Ba4GeAs4 (P-43n): theory against experiment

Density. Calculations give 5.01 g/cm³ with r2SCAN, 5.02 g/cm³ with HSE06 and 5.09 g/cm³ with r²SCAN+rVV10. Measurements give 5.04 g/cm³ (single crystal, measured density).

Volume. Calculations give 33.4 Å³/atom with r²SCAN+rVV10, 33.97 Å³/atom with r2SCAN and 33.87 Å³/atom with HSE06. Measurements give 33.56 Å³/atom (diffraction).